r2SCAN gives SiC (Pmma) (at 8 GPa) an atomic volume of 10.1 A^3/atom. Experimentally, SiC (R3m) at ambient pressure has a volume of 10.36 Å³/atom (diffraction).
r2SCAN gives Na3PS2Se2 (Fmm2) (remark: without LO-TO splitting) a maximum zone-center phonon frequency (no LO-TO splitting) of 545 cm⁻¹.
PBEsol predicts that PtNi3 (Pmmm) (+2.4% uniaxial strain along [010]) has a first-shell Ni bond distance (max.) of 2.656 Å and a ⟨ε_⊥⟩ of -0.797 %.
LDA predicts that CdCl2 (R-3m) has an atomic volume of 22.2 A^3/atom. When it is measured, the volume is 24.94 Å³/atom (diffraction).
MACE-MPA-0 (machine-learned potential) gives ordered Si0.25Ge0.75 (P-6m2) a lowest zone-center optical phonon frequency (negative if imaginary) of 59.58 cm⁻¹.
PET-OMat-S (machine-learned potential) gives ordered RuGe0.75Sn0.25 (R3) a lowest zone-center optical phonon frequency (negative if imaginary) of 95.73 cm⁻¹.
PET-OMat-S (machine-learned potential) predicts that MnFe2Ni3 (C2/m) has a B_0 of 123 GPa.
SCAN gives TiPt2Pd (P4mm) (remark: doubtful) a net magnetization of 0.15 μ_B/atom.
PBE predicts that CdZnSeTe (R3m) (-1.6% biaxial strain in the (0001) plane) has a strain energy of 4.434 meV/atom and an average in-plane stress (tensile positive) of -1.462 GPa.
PBE predicts that Ca2Si3C (R32) has an atomic volume of 17.9 A^3/atom.
MACE-MPA-0 (machine-learned potential) predicts that NiPtGeSi (Pm) has a modulus of rigidity (Hill average) of 59.43 GPa and a Hill Young's modulus E_H of 157.7 GPa.
GW (G₀W₀@PBE) gives Sr2AlSbO6 (Fm-3m) a calculated lowest direct bandgap of 4.310 eV.